Calculated properties

PBEsol predicts that SrCa$_3$ in No. 221 has a longitudinal speed of sound in a polycrystal of 3.602 km/s, a transverse speed of sound in a polycrystal of 1.928 km/s and an elastic Debye temperature of 182.7 K.

PBEsol predicts that SrAlGeH in P3m1 (-1% biaxial strain in the (0001) plane) has a longitudinal speed of sound in a polycrystal of 5.189 km/s, a transverse speed of sound in a polycrystal of 3.202 km/s and an elastic Debye temperature of 397.6 K.

LDA gives Pb$_2$MoWO$_8$ in No. 82 a longitudinal speed of sound in a polycrystal of 3.869 km/s, a transverse speed of sound in a polycrystal of 1.848 km/s and an elastic Debye temperature of 256.7 K.

MACE-MPA-0 (machine-learned potential) predicts that rocksalt YS in No. 225 has a longitudinal speed of sound in a polycrystal of 5.702 km/s, a transverse speed of sound in a polycrystal of 3.184 km/s and an elastic Debye temperature of 381.0 K. As measured, YS (Fm-3m) has a longitudinal speed of sound of 5.79 km/s (from the elastic constants, on a single crystal), a transverse speed of sound of 3.181 km/s (single crystal, isotropic average of ultrasonic single-crystal elastic constants) and a Debye temperature of 370 K (from elastic constants, calculated from measured sound velocities, sound velocity).

PBEsol gives ZnTe (biaxial ε$_∥$ = -1%, (001) plane) a longitudinal speed of sound in a polycrystal of 3.860 km/s, a transverse speed of sound in a polycrystal of 2.042 km/s and an elastic Debye temperature of 224.8 K. Measurements on unstrained ZnTe (F-43m) find a longitudinal speed of sound of 3.8 km/s (298 K) and a Debye temperature of 220 K (from elastic constants, from measured elastic constants).

PBEsol predicts that ZnSiN$_2$ in No. 156 (biaxial ε$_∥$ = +1%, (0001) plane) has a longitudinal speed of sound in a polycrystal of 7.915 km/s, a transverse speed of sound in a polycrystal of 4.410 km/s and an elastic Debye temperature of 665.9 K.

PBEsol gives rock-salt AgCl in Fm-3m a longitudinal speed of sound in a polycrystal of 3.385 km/s, a transverse speed of sound in a polycrystal of 1.146 km/s and an elastic Debye temperature of 142.5 K. When it is measured, the longitudinal speed of sound is 3.114 km/s (rock salt, 295 K, Hill average of single-crystal elastic constants, ultrasonic pulse), the transverse speed of sound is 1.206 km/s (rock salt, 300 K, Hill average of single-crystal constants, ultrasonic pulse) and the Debye temperature is 183 K (298 K, calorimetric, room temperature fit).

PBEsol predicts that NbW$_3$ in No. 225 has a longitudinal speed of sound in a polycrystal of 5.277 km/s, a transverse speed of sound in a polycrystal of 2.800 km/s and an elastic Debye temperature of 369.3 K.

PBEsol predicts that NaNO2 in Imm2 (+0.75% shear strain between [010] and [100]) has a longitudinal speed of sound in a polycrystal of 4.418 km/s, a transverse speed of sound in a polycrystal of 2.318 km/s and an elastic Debye temperature of 326.4 K. Measurements on unstrained NaNO2 (Imm2) find a Debye temperature of 302 K (single crystal, calorimetric, specific heat below about 4 K).

PET-OMAD-S (machine-learned potential) gives fluorite-type ScH$_2$ a longitudinal speed of sound in a polycrystal of 7.654 km/s, a transverse speed of sound in a polycrystal of 4.439 km/s and an elastic Debye temperature of 710.7 K.

PET-OMAD-S (machine-learned potential) predicts that half-Heusler MgNiSb in F-43m has a longitudinal speed of sound in a polycrystal of 4.927 km/s, a transverse speed of sound in a polycrystal of 2.762 km/s and an elastic Debye temperature of 348.5 K.

PBEsol gives ZnO (biaxial ε$_∥$ = +3.6%, (0001) plane) a longitudinal speed of sound in a polycrystal of 5.634 km/s, a transverse speed of sound in a polycrystal of 2.695 km/s and an elastic Debye temperature of 392.6 K. Experiment gives unstrained ZnO (P63mc) a longitudinal speed of sound of 6.4 km/s (300 K), a transverse speed of sound of 2.84 km/s (Voigt-Reuss-Hill average of measured elastic constants) and a Debye temperature of 414 K (calorimetric, T→0 limit from published cryogenic heat capacities).

PET-OMat-S (machine-learned potential) predicts that half-Heusler TaCoSn has a longitudinal speed of sound in a polycrystal of 4.916 km/s, a transverse speed of sound in a polycrystal of 2.651 km/s and an elastic Debye temperature of 338.3 K.

PBEsol predicts that Li$_4$Zn$_4$As$_3$P in No. 215 has a longitudinal speed of sound in a polycrystal of 5.226 km/s, a transverse speed of sound in a polycrystal of 3.190 km/s and an elastic Debye temperature of 411.9 K.

PBEsol predicts that Li$_3$Sb in No. 225 ([110] axis strained uniaxially by -0.8%) has a longitudinal speed of sound in a polycrystal of 4.538 km/s, a transverse speed of sound in a polycrystal of 2.837 km/s and an elastic Debye temperature of 361.8 K.

PET-OMAD-S (machine-learned potential) predicts that In4As3N in P-43m has a longitudinal speed of sound in a polycrystal of 4.240 km/s, a transverse speed of sound in a polycrystal of 2.229 km/s and an elastic Debye temperature of 255.3 K.